Within PBEsol, cubic RuVCoGa (space group F-43m) (using the RuFeCoGa cell parameters) is found to have a magnetic moment of 0.24 μB/atom. In the lab, unstrained RuVCoGa (alloy, Pm-3m) shows a saturation moment per atom of 0.21 μB (5 K, VSM magnetisation isotherm up to 40 kOe). tetragonal NpOI (space group P4/nmm) was studied in mBEEF, where its magnetic moment equals 1.33 μB/atom.